Computed values

DFT-PBE run on AlGa7N8 [Cm, No. 8], C_{N} center (site 2 of 8), x_C = 12.5% (remark: doubtful) finished: net spin magnetic moment per cell = 0.137 μB, maximum atom-resolved spin moment = 0.036 μB
WC run on ScGaAl2O6 [R3] (remark: doubtful: it includes the strain energy of another functional's geometry) finished: energy of mixing ΔE_mix (reference states: GaAlO3 and ScAlO3, both in space group R-3) = 7.784 meV per atom
DFT (LDA) run on Cd3Hg2ZnTe6 [P3m1] (remark: doubtful: it includes the strain energy of another functional's geometry) finished: heat of formation = -0.24 eV per atom
PET-OMat-S (machine-learned potential) run on NiW2Fe2 [Cmmm, No. 65] finished: B0 = 230 GPa
PBEsol+D3 run on (110) tetragonal lithium metaborate surface, d_slab = 6.0 Å finished: computed VBM–CBM gap = 5.60 eV [measured: bulk LiBO2 (P21/c): optical gap = 7.56 eV (vacuum-UV transmission cutoff)]
DFT-PBEsol run on Ta3CN2 [Pmm2], neutral C-on-N antisite (site 3 of 3), 24-atom cell finished: DOS within ~0.4 eV of EF = 0.274 states/eV per atom
DFT-PBE run on InGaAlAs3 [P3m1], (11-20) surface, 4.1 Å film finished: computed VBM–CBM gap = 1.81 eV
DFT-PBE run on Fe2P [P4/nmm] finished: DOS within ~0.4 eV of EF = 0.938 states/eV per atom, spin polarization around the Fermi energy = -53.55 %, maximum atom-resolved spin moment = 1.776 μB [measured: Fe2P (P-62m): ordered moment = 1.7 μB (single crystal, for Fe, 77 K, polarized neutron diffraction at liquid-nitrogen temperature)]
PET-OMat-S+D3(BJ) (machine-learned potential) run on copper diphosphide (CuP2) [P21/c, No. 14], P_{Cu}[0] center, 24-atom simulation cell, P-rich chemical potentials finished: formation energy = 2.02 eV
MACE-MPA-0+D3(BJ) (machine-learned potential) run on Ti2ZrPb3O9 [P4mm, No. 99], Vac_{Pb}[0] center (site 3 of 3), supercell size: 30 atoms, reference: pure elements finished: formation energy = 4.29 eV
vdW-DF-cx run on Sb2SeTe2 [R3m] finished: computed Eg (direct) = 0.173 eV [measured: Sb2SeTe2 (alloy, R-3m): band gap = 0.24 eV (300 K, infrared transmission)]
MACE-MPA-0 (machine-learned potential) run on Pt3CaO4 [Pm-3n, No. 223], Vac_{O}[0] center, supercell size: 32 atoms, reference: pure elements finished: formation energy = 2.56 eV